First-principles data

At the DFT-PBE level, hexagonal WSe3 in P6/mmm, no. 191 shows a crystal density of 5.321 g/cm3, a mean NN distance of 2.479 Å, an a-axis length of 9.599 Å, a unit-cell parameter c of 4.937 Å and an average distance from the Se site to its 2 nearest neighbors of 2.482 Å.
At the DFT-PBEsol level, orthorhombic HfGeSi in F222, no. 22 shows a crystal density of 9.393 g/cm3, a mean NN distance of 2.661 Å, an a-axis length of 5.086 Å, a lattice parameter b of 8.655 Å, a unit-cell parameter c of 8.971 Å and an average distance from the Hf site to its 10 nearest neighbors of 2.825 Å.
At the DFT-PBE level, rock-salt GeS in Fm-3m, no. 225 shows a crystal density of 4.361 g/cm3, a mean NN distance of 2.711 Å, an a-axis length of 5.423 Å and an average distance from the S site to its 6 nearest neighbors of 2.711 Å. In experiments on GeS (amorphous), the density is 3.31 g/cm³.
According to r²SCAN+D3(BJ), hexagonal BiTeI in P63mc, no. 186 has a crystal density of 6.636 g/cm3, a mean NN distance of 3.118 Å, an a-axis length of 4.360 Å, a unit-cell parameter c of 14.09 Å and an average distance from the I site to its 3 nearest neighbors of 3.278 Å. When BiTeI (P3m1) is measured, the density is 6.91 g/cm³.
According to DFT (LDA), trigonal RuPdNiSi6 in P3m1, no. 156 has a crystal density of 5.628 g/cm3, a mean NN distance of 2.364 Å, an a-axis length of 3.910 Å, a unit-cell parameter c of 9.689 Å and an average distance from the Pd site to its 8 nearest neighbors of 2.452 Å.
According to DFT-PBEsol, WZ InP has a crystal density of 4.782 g/cm3, a mean NN distance of 2.541 Å, an a-axis length of 4.146 Å, a unit-cell parameter c of 6.804 Å and an average distance from the In site to its 4 nearest neighbors of 2.543 Å. In the lab, InP (F-43m) shows a density of 4.79 g/cm³ (theoretical density). In the lab, InP (P63mc) shows a = 4.142, c = 6.801 Å (nanostructure, X-ray diffraction).
At the DFT (LDA) level, orthorhombic Ba2OCl2 in Ibam, no. 72 shows a crystal density of 4.503 g/cm3, a mean NN distance of 2.706 Å, an a-axis length of 7.023 Å, a lattice parameter b of 12.11 Å, a unit-cell parameter c of 6.273 Å and an average distance from the Cl site to its 10 nearest neighbors of 3.439 Å.
At the DFT (LDA) level, tetragonal Ba6ZrSnO2 in P4/mmm, no. 123 shows a crystal density of 5.749 g/cm3, a mean NN distance of 2.891 Å, an a-axis length of 5.337 Å, a unit-cell parameter c of 10.81 Å and an average distance from the Zr site to its 12 nearest neighbors of 3.803 Å.
According to DFT-PBE, rhombohedral Al3Ta3N8 in R-3m, no. 166 has a crystal density of 7.899 g/cm3, a mean NN distance of 1.990 Å, an a-axis length of 6.024 Å, a unit-cell parameter c of 14.77 Å and a mean first-shell distance at the Ta site of 2.015 Å.
According to DFT-PBEsol, tetragonal BaSrTi2O6 in P4/mmm, no. 123 (remark: doubtful: the cells may differ in a second way, such as a distortion that only some of them made, so their differences needn't come from the stated change) has a crystal density of 5.651 g/cm3 and a mean NN distance of 2.131 Å.
At the DFT-PBE level, cubic HfO2 in Pa-3, no. 205 shows a crystal density of 9.965 g/cm3, an a-axis length of 5.196 Å and an average distance from the Hf site to its 6 nearest neighbors of 2.121 Å. Measurements on HfO2 (phase not stated) find a density of 10.1 g/cm³.
At the DFT-PBEsol level, monoclinic InGaNAs in Cm, no. 8 shows a crystal density of 5.689 g/cm3, a mean NN distance of 2.139 Å, an a-axis length of 18.16 Å, a lattice parameter b of 3.903 Å, a unit-cell parameter c of 6.900 Å and an interaxial angle β in the conventional cell of 101.7 degrees.
According to DFT-PBEsol, In2AsSb in R3m has a crystal density of 5.635 g/cm3, a mean NN distance of 2.699 Å, an a-axis length of 4.461 Å, a unit-cell parameter c of 43.73 Å and an average distance from the In site to its 4 nearest neighbors of 2.734 Å.
At the DFT-PBE level, V2Nb4C3 in P-3m1 shows a crystal density of 7.158 g/cm3, a mean NN distance of 2.132 Å, an a-axis length of 3.070 Å, a unit-cell parameter c of 14.48 Å and an average distance from the V site to its 3 nearest neighbors of 2.067 Å.
At the DFT-PBEsol level, orthorhombic InAlAsSb in Ima2, no. 46 (ordered variant in Ima2) shows a crystal density of 4.923 g/cm3, a mean NN distance of 2.581 Å, an a-axis length of 8.638 Å, a lattice parameter b of 8.645 Å and a unit-cell parameter c of 12.23 Å.
At the DFT-PBEsol level, perovskite-type Sc3InB shows a crystal density of 4.335 g/cm3, a mean NN distance of 2.511 Å, an a-axis length of 4.638 Å and an average distance from the B site to its 6 nearest neighbors of 2.319 Å. When it is measured, a = 4.56 Å (diffraction).
According to DFT-PBEsol, hexagonal WAl2 in P63/mmc, no. 194 has a crystal density of 7.497 g/cm3, a mean NN distance of 2.531 Å, an a-axis length of 4.297 Å, a unit-cell parameter c of 13.17 Å and an average distance from the Al site to its 3 nearest neighbors of 2.600 Å.
At the DFT-PBE level, cubic MgZnAl4O8 in F-43m, no. 216 ((001) plane strained biaxially by +2.25%) shows a crystal density of 3.886 g/cm3, a mean NN distance of 1.927 Å, a shortest O–neighbor distance in the first coordination shell of 1.916 Å, a longest center-to-vertex distance in the O coordination polyhedron of 1.990 Å and a strain perpendicular to the (001) plane of -2.440 %.
At the rev-vdW-DF2 level, 1T-PtS2 shows a crystal density of 7.914 g/cm3, a mean NN distance of 2.404 Å, an a-axis length of 3.587 Å, a unit-cell parameter c of 4.880 Å and an average distance from the S site to its 3 nearest neighbors of 2.404 Å. In experiments on it, the density is 7.66 g/cm³ (hexagonal, powder) and a = 3.54, c = 5.02 Å (CdI2 type (C6)).
At the DFT-PBE level, rhombohedral CrHfC2 in R-3m, no. 166 (remark: doubtful) shows a crystal density of 10.20 g/cm3, a mean NN distance of 2.144 Å, an a-axis length of 3.096 Å, a unit-cell parameter c of 14.98 Å and an average distance from the Hf site to its 6 nearest neighbors of 2.261 Å.
According to PBE+D3(BJ), Nb2Mo2S3Se5 in P3m1 has a crystal density of 6.174 g/cm3, a mean NN distance of 2.497 Å, an a-axis length of 3.298 Å, a unit-cell parameter c of 24.81 Å and an average distance from the Mo site to its 6 nearest neighbors of 2.482 Å.
At the DFT-PBE level, cubic Li2ZnAl in Fm-3m, no. 225 shows a crystal density of 2.914 g/cm3, a mean NN distance of 2.699 Å, an a-axis length of 6.233 Å and an average distance from the Zn site to its 8 nearest neighbors of 2.699 Å.
At the DFT-PBEsol level, orthorhombic AlSb in Immm, no. 71 shows a crystal density of 5.519 g/cm3, a mean NN distance of 2.813 Å, an a-axis length of 3.241 Å, a lattice parameter b of 4.909 Å, a unit-cell parameter c of 5.626 Å and a shortest interatomic distance involving Al of 2.813 Å. In the lab, AlSb (zincblende, F-43m) shows a density of 4.29 g/cm³ (300 K).
According to DFT-PBE, orthorhombic SnO2 in C2221, no. 20 has a crystal density of 3.546 g/cm3, a mean NN distance of 1.951 Å, an a-axis length of 5.743 Å, a lattice parameter b of 10.05 Å, a unit-cell parameter c of 9.786 Å and an average distance from the Sn site to its 4 nearest neighbors of 1.960 Å. When SnO2 (tetragonal, P42/mnm) is measured, the density is 6950 kg/m³ (293 K).